YIr (Pm-3m): calculated and measured properties

### Formation energy
| source | value | notes |
|---|---|---|
| DFT-LDA | -0.787 eV/atom | calculated |
| measured | -132 kJ/mol, or -0.683 eV/atom | formation enthalpy, powder, direct synthesis calorimetry at 1473 K |

### Volume
| source | value | notes |
|---|---|---|
| DFT-LDA | 18.93 Å³/atom | calculated |
| measured | 19.65 Å³/atom | diffraction |